DFT results

crystal & space group & case & functional & result & experiment \\
\hline
Bi$_{2}$Mg$_{2}$Sr & P-3m1, No. 164 & - & PBE & elastic stiffness constant C$_{33}$ 57.05 GPa; elastic stiffness constant C$_{44}$ 22.90 GPa & - \\
C$_{6}$NbSi$_{5}$ & P3m1, No. 156 & - & GFN1-xTB (tight binding) & elastic stiffness constant C$_{33}$ 370.3 GPa; elastic stiffness constant C$_{44}$ 73.54 GPa & - \\
chalcopyrite AGSe & - & - & r2SCAN & elastic stiffness constant C$_{33}$ 67.81 GPa; elastic stiffness constant C$_{44}$ 20.93 GPa; Poisson's ratio ν$_{H}$ in the Hill approximation 0.363; longitudinal sound velocity v$_{l}$ (polycrystalline) 3.818 km/s; speed of sound (shear waves, polycrystal) 1.771 km/s; elastic Debye temperature θ$_{D}$ 203.5 K & C33 70.7 GPa (inelastic neutron scattering), C44 21.2 GPa (inelastic neutron scattering), Debye temperature 156 K (chalcopyrite) \\
HfO$_{6}$SnZn$_{2}$ & R3, No. 146 & - & PBE & elastic stiffness constant C$_{33}$ 180.6 GPa; elastic stiffness constant C$_{44}$ 71.38 GPa; Poisson's ratio ν$_{H}$ in the Hill approximation 0.245; longitudinal sound velocity v$_{l}$ (polycrystalline) 5.517 km/s; speed of sound (shear waves, polycrystal) 3.204 km/s; elastic Debye temperature θ$_{D}$ 464.2 K & - \\
2H-GeSi & - & - & PBE & elastic stiffness constant C$_{33}$ 177.1 GPa; elastic stiffness constant C$_{44}$ 43.87 GPa; Poisson's ratio ν$_{H}$ in the Hill approximation 0.207; calculated Vickers hardness (empirical relation) 8.206 GPa; longitudinal sound velocity v$_{l}$ (polycrystalline) 6.233 km/s; speed of sound (shear waves, polycrystal) 3.788 km/s & - \\
rutile magnesium fluoride & - & with the lattice vectors of CoF$_{2}$ & PBEsol & elastic stiffness constant C$_{33}$ 169.9 GPa; elastic stiffness constant C$_{44}$ 51.38 GPa; Poisson's ratio ν$_{H}$ in the Hill approximation 0.262; longitudinal sound velocity v$_{l}$ (polycrystalline) 7.033 km/s; speed of sound (shear waves, polycrystal) 3.994 km/s; elastic Debye temperature θ$_{D}$ 588.5 K & unstrained MgF2 (P42/mnm): C33 205.3 GPa (298 K, ultrasonic pulse superposition), Poisson's ratio 0.28 (298 K); unstrained MgF2 (rutile, P42/mnm): longitudinal speed of sound 7.41 km/s (polycrystal, 298 K, ultrasonic pulse), transverse speed of sound 4.164 km/s (polycrystal, 298 K, ultrasonic pulse); unstrained MgF2 (tetragonal, P42/mnm): C44 56.4 GPa (single crystal, 298 K), Debye temperature 535 K (single crystal) \\
Pb₃SSeTe & P3m1 & - & r2SCAN & elastic stiffness constant C$_{33}$ 71.53 GPa; elastic stiffness constant C$_{44}$ 43.06 GPa; Poisson's ratio ν$_{H}$ in the Hill approximation 0.260; longitudinal sound velocity v$_{l}$ (polycrystalline) 3.330 km/s; speed of sound (shear waves, polycrystal) 1.898 km/s; elastic Debye temperature θ$_{D}$ 201.7 K & - \\
AlInO$_{3}$ & R3c, No. 161 & - & PBE & elastic stiffness constant C$_{33}$ 239.5 GPa; elastic stiffness constant C$_{44}$ 84.01 GPa; Poisson's ratio ν$_{H}$ in the Hill approximation 0.263; longitudinal sound velocity v$_{l}$ (polycrystalline) 7.005 km/s; speed of sound (shear waves, polycrystal) 3.974 km/s; elastic Debye temperature θ$_{D}$ 599.9 K & - \\
nickel hexachlorostannate & R3, No. 146 & - & LDA & elastic stiffness constant C$_{33}$ 34.33 GPa; elastic stiffness constant C$_{44}$ 9.65 GPa; Poisson's ratio ν$_{H}$ in the Hill approximation 0.264 & - \\
Al$_{2}$SSe & P-3m1, No. 164 & - & LDA & elastic stiffness constant C$_{33}$ 37.44 GPa; elastic stiffness constant C$_{44}$ 8.50 GPa; Poisson's ratio ν$_{H}$ in the Hill approximation 0.255 & - \\
SSeZr & P3m1, No. 156 & - & optB88-vdW & elastic stiffness constant C$_{33}$ 39.89 GPa; elastic stiffness constant C$_{44}$ 10.39 GPa & - \\
CdZnSSe & R3m & - & LDA & elastic stiffness constant C$_{33}$ 118.5 GPa; elastic stiffness constant C$_{44}$ 20.03 GPa & - \\
1T-HfSe2 & P-3m1 & - & PBE+D3(BJ) & elastic stiffness constant C$_{33}$ 47.72 GPa; elastic stiffness constant C$_{44}$ 14.72 GPa & - \\
NNbTa & P4/nmm, No. 129 & - & PBE & elastic stiffness constant C$_{33}$ 364.4 GPa; elastic stiffness constant C$_{44}$ 87.30 GPa & - \\
BiHf$_{2}$KO$_{6}$ & P4/mmm, No. 123 & - & r2SCAN & elastic stiffness constant C$_{33}$ 383.8 GPa; elastic stiffness constant C$_{44}$ 75.87 GPa; Poisson's ratio ν$_{H}$ in the Hill approximation 0.279; longitudinal sound velocity v$_{l}$ (polycrystalline) 5.982 km/s; speed of sound (shear waves, polycrystal) 3.312 km/s; elastic Debye temperature θ$_{D}$ 459.6 K & - \\
BaClF & P4/nmm, No. 129 & - & LDA & elastic stiffness constant C$_{33}$ 77.00 GPa; elastic stiffness constant C$_{44}$ 21.64 GPa; Poisson's ratio ν$_{H}$ in the Hill approximation 0.324; longitudinal sound velocity v$_{l}$ (polycrystalline) 4.204 km/s; speed of sound (shear waves, polycrystal) 2.147 km/s; elastic Debye temperature θ$_{D}$ 255.8 K & C33 65.6 GPa (sound velocities), C44 20.4 GPa (sound velocities) \\
GeSSe & P3m1, No. 156 & - & r²SCAN+rVV10 & elastic stiffness constant C$_{33}$ 32.65 GPa; elastic stiffness constant C$_{44}$ 9.58 GPa; Poisson's ratio ν$_{H}$ in the Hill approximation 0.246 & - \\
bct silicon & I4/mmm, No. 139 & - & PBEsol & elastic stiffness constant C$_{33}$ 182.5 GPa; elastic stiffness constant C$_{44}$ 48.28 GPa; Poisson's ratio ν$_{H}$ in the Hill approximation 0.275; calculated Vickers hardness (empirical relation) 6.692 GPa; longitudinal sound velocity v$_{l}$ (polycrystalline) 8.106 km/s; speed of sound (shear waves, polycrystal) 4.519 km/s & Si (Fd-3m): Poisson's ratio 0.23 (substrate), Vickers hardness 12 GPa, longitudinal speed of sound 9.2 km/s, transverse speed of sound 5.34 km/s \\
Al$_{3}$NP$_{2}$ & I-4m2, No. 119 & - & r2SCAN & elastic stiffness constant C$_{33}$ 146.8 GPa; elastic stiffness constant C$_{44}$ 78.97 GPa; Poisson's ratio ν$_{H}$ in the Hill approximation 0.266; calculated Vickers hardness (empirical relation) 9.612 GPa; longitudinal sound velocity v$_{l}$ (polycrystalline) 8.697 km/s; speed of sound (shear waves, polycrystal) 4.911 km/s & - \\
BiSbTe$_{3}$ & R3m, No. 160 & - & LDA & elastic stiffness constant C$_{33}$ 53.69 GPa; elastic stiffness constant C$_{44}$ 36.36 GPa; Poisson's ratio ν$_{H}$ in the Hill approximation 0.246 & - \\
HfSSe & P3m1, No. 156 & - & PBE+D3(BJ) & elastic stiffness constant C$_{33}$ 44.92 GPa; elastic stiffness constant C$_{44}$ 13.14 GPa & - \\
Pb2GeSn & R3m & - & PBE & elastic stiffness constant C$_{33}$ 55.51 GPa; elastic stiffness constant C$_{44}$ 12.58 GPa & - \\
SeTeW & P6$_{3}$mc, No. 186 & - & r²SCAN+rVV10 & elastic stiffness constant C$_{33}$ 49.26 GPa; elastic stiffness constant C$_{44}$ 18.24 GPa; Poisson's ratio ν$_{H}$ in the Hill approximation 0.194 & - \\
BaCaZr2O6 & P4/mmm & on the lattice of BaSrZr2O6 & r2SCAN & elastic stiffness constant C$_{33}$ 316.0 GPa; elastic stiffness constant C$_{44}$ 60.98 GPa; Poisson's ratio ν$_{H}$ in the Hill approximation 0.271; longitudinal sound velocity v$_{l}$ (polycrystalline) 7.192 km/s; speed of sound (shear waves, polycrystal) 4.029 km/s; elastic Debye temperature θ$_{D}$ 546.3 K & - \\
boron phosphide & P-6m2, No. 187 & - & rev-vdW-DF2 & elastic stiffness constant C$_{33}$ 27.44 GPa; elastic stiffness constant C$_{44}$ 6.33 GPa & - \\
alpha-lithium nitride & - & - & PBE & elastic stiffness constant C$_{33}$ 145.6 GPa; elastic stiffness constant C$_{44}$ 17.71 GPa; Poisson's ratio ν$_{H}$ in the Hill approximation 0.236; longitudinal sound velocity v$_{l}$ (polycrystalline) 8.756 km/s; speed of sound (shear waves, polycrystal) 5.144 km/s; elastic Debye temperature θ$_{D}$ 761.9 K & C33 118 GPa (acoustic slopes of measured phonon dispersion curves), C44 17 GPa (acoustic slopes of measured phonon dispersion curves), Debye temperature 670 K (alpha, hexagonal, single crystal, calorimetric, heat-pulse relaxation calorimetry) \\
Ga$_{2}$InN$_{3}$ & P6$_{3}$mc, No. 186 & - & PBEsol & elastic stiffness constant C$_{33}$ 335.2 GPa; elastic stiffness constant C$_{44}$ 66.33 GPa; Poisson's ratio ν$_{H}$ in the Hill approximation 0.289; calculated Vickers hardness (empirical relation) 12.15 GPa; longitudinal sound velocity v$_{l}$ (polycrystalline) 6.481 km/s; speed of sound (shear waves, polycrystal) 3.530 km/s & - \\
hexagonal cadmium sulphide & - & - & PBEsol & elastic stiffness constant C$_{33}$ 96.37 GPa; elastic stiffness constant C$_{44}$ 15.18 GPa; Poisson's ratio ν$_{H}$ in the Hill approximation 0.371; longitudinal sound velocity v$_{l}$ (polycrystalline) 4.190 km/s; speed of sound (shear waves, polycrystal) 1.895 km/s; elastic Debye temperature θ$_{D}$ 218.7 K & C33 91.83 GPa (B4 (α-ZnS type), 300 K), C44 14.9 GPa (hexagonal, single crystal, constant electric field), Poisson's ratio 0.38 (hexagonal, polycrystal, 293 K), longitudinal speed of sound 4.24 km/s (wurtzite), transverse speed of sound 1.79 km/s, Debye temperature 215 K (hexagonal) \\
Al$_{2}$InP$_{3}$ & P3m1, No. 156 & with the lattice vectors of InAl$_{2}$As$_{3}$ & LDA & elastic stiffness constant C$_{33}$ 117.3 GPa; elastic stiffness constant C$_{44}$ 35.50 GPa & - \\
GeSi3 & P-4m2 & - & PBEsol & elastic stiffness constant C$_{33}$ 145.9 GPa; elastic stiffness constant C$_{44}$ 71.59 GPa; Poisson's ratio ν$_{H}$ in the Hill approximation 0.224; calculated Vickers hardness (empirical relation) 8.957 GPa; longitudinal sound velocity v$_{l}$ (polycrystalline) 7.267 km/s; speed of sound (shear waves, polycrystal) 4.336 km/s & - \\
low cristobalite (silica) & - & - & r²SCAN+SOC & elastic stiffness constant C$_{33}$ 46.82 GPa; elastic stiffness constant C$_{44}$ 75.36 GPa & C33 42.4 GPa (Brillouin scattering), C44 67.2 GPa (Brillouin scattering) \\
InPS$_{4}$ & I-4, No. 82 & - & r2SCAN & elastic stiffness constant C$_{33}$ 35.15 GPa; elastic stiffness constant C$_{44}$ 20.46 GPa; Poisson's ratio ν$_{H}$ in the Hill approximation 0.252; longitudinal sound velocity v$_{l}$ (polycrystalline) 3.614 km/s; speed of sound (shear waves, polycrystal) 2.081 km/s; elastic Debye temperature θ$_{D}$ 235.5 K & C33 40.56 GPa (Brillouin scattering), C44 22.8 GPa (Brillouin scattering) \\